Simulation summary

r2SCAN+U run on Rb2Ti3F14 (space group P321) finished: net magnetic moment μ = 0.0 μB/atom
r2SCAN run on LiMoF4 (space group I41md) finished: maximum local magnetic moment = 1.64 μ_B, saturation magnetic polarisation Js = 0.00 T, energy by which FM order is favored over the best competing order = -14 meV per magnetic atom
r2SCAN+U run on Cr2SiO4 (space group I4_1/amd) finished: formation energy from the elements = -2.4 eV per atom
r2SCAN run on Cs2HgSn2 (space group P-42m) finished: D_calc = 3.87 g/cm^3, signed distance to the hull of all other phases (positive above) = 210 meV atom⁻¹, cohesive energy of the solid = 1.82 eV per atom, N(EF) = 0.24 per eV per atom
PBE run on Sc2Pd (space group I4/mcm) finished: volume per atom = 21 Å3/atom
r2SCAN+rVV10 run on AgPbSeF (space group R-3m) finished: net magnetic moment μ = 0.0 μB/atom
r2SCAN+U run on KTi2F7 (space group P2/m) finished: formation energy from the elements = -3.6 eV per atom
HSE06 run on Tl2Sn3Te10 (space group I422) finished: computed Eg^dir = 0.56 eV
r2SCAN run on Na2La2Ti3O10 (space group I4/mmm) finished: formation energy from the elements = -3.3 eV per atom
HSE06 run on CaHBr (space group P4/nmm) finished: computed Eg^dir = 5.19 eV
r2SCAN+rVV10 run on RbAc2AgPo4 (space group Cmcm) finished: D_calc = 7.55 g/cm^3, signed distance to the hull of all other phases (positive above) = 45 meV atom⁻¹, cohesive energy of the solid = 3.92 eV per atom
a learned potential, on a structure that the potential relaxed and DFT didn't run on Y2Hg (space group Fm-3m) finished: volume of the MLFF-optimized structure without DFT optimization = 30.42 Å3/atom, E_f (MLIP energy and geometry, not DFT-relaxed) = -0.248 eV per atom, machine-learned force field energy above the hull of competing phases (MLFF-optimised geometry, not optimised by DFT) = 267 meV atom⁻¹
r2SCAN run on Co3AlS8 (space group R-3) finished: volume per atom = 15 Å3/atom
r2SCAN+rVV10 run on CsAs4O6Cl (space group R-3m) finished: D_calc = 3.59 g/cm^3, signed distance to the hull of all other phases (positive above) = 73 meV atom⁻¹, cohesive energy of the solid = 4.04 eV per atom
r2SCAN run on NaCa2Co3O9 (space group P-3c1) finished: volume per atom = 10 Å3/atom
r2SCAN run on MgIr2P2 (space group P3_121) finished: D_calc = 9.22 g/cm^3, signed distance to the hull of all other phases (positive above) = 147 meV atom⁻¹, cohesive energy of the solid = 5.12 eV per atom
r2SCAN run on Ho3Os4Ge13 (space group Pm-3n) finished: D_calc = 9.98 g/cm^3, signed distance to the hull of all other phases (positive above) = 30 meV atom⁻¹, N(EF) = 0.33 per eV per atom
r2SCAN run on TiCuGe (space group P6_3/mmc) finished: volume per atom = 14 Å3/atom
G0W0 from r2SCAN run on Cs2ThCl6 (space group P-3m1) finished: computed Eg,dir − Eg (G0W0, no excitonic effects) = 0.00 eV
r2SCAN+rVV10 run on Ba2NBr (space group R-3m) finished: D_calc = 5.32 g/cm^3, signed distance to the hull of all other phases (positive above) = -52 meV atom⁻¹, cohesive energy of the solid = 4.18 eV per atom
HSE06 run on CsHgSeF (space group C2/m) finished: formation energy from the elements = -1.4 eV per atom
r2SCAN+rVV10 run on ZnCN2 (space group P3_121) finished: shear modulus μ = 22 GPa, modulus of elasticity = 61 GPa
r2SCAN run on TlCo4S4 (space group I4/m) finished: formation energy from the elements = -0.4 eV per atom
r2SCAN run on Na2MgC4 (space group P-4m2) finished: volume per atom = 21 Å3/atom
r2SCAN run on Na2Mn5F12 (space group P1) finished: net magnetic moment μ = 0.0 μB/atom
HSEsol run on NaInSe2 (space group R-3m) finished: volume per atom = 23 Å3/atom [expt.: volume = 23.79 Å³/atom (diffraction)]
PBE run on Na2O2 (space group Cmce) finished: computed Eg^dir = 2.62 eV
r2SCAN run on NaB3O5 (space group P1) finished: D_calc = 2.17 g/cm^3, cohesive energy of the solid = 6.26 eV per atom [expt.: (Na2O)0.25(B2O3)0.75 (alloy, amorphous): density = 2.266 g/cm³ (annealed glass, batch composition, Archimedes in kerosene)]
r2SCAN+U+rVV10 run on Tl7V2O2Cl9 (space group Pmmm) finished: volume per atom = 23 Å3/atom
r2SCAN run on Li2NiTiO4 (space group Imma) finished: D_calc = 4.37 g/cm^3, signed distance to the hull of all other phases (positive above) = 41 meV atom⁻¹, cohesive energy of the solid = 5.39 eV per atom
PBE run on FeCoP (space group Pnma) finished: net magnetic moment μ = 0.7 μB/atom
r2SCAN+U+rVV10 run on SrMn2O4 (space group P2/c) finished: D_calc = 4.69 g/cm^3, signed distance to the hull of all other phases (positive above) = 41 meV atom⁻¹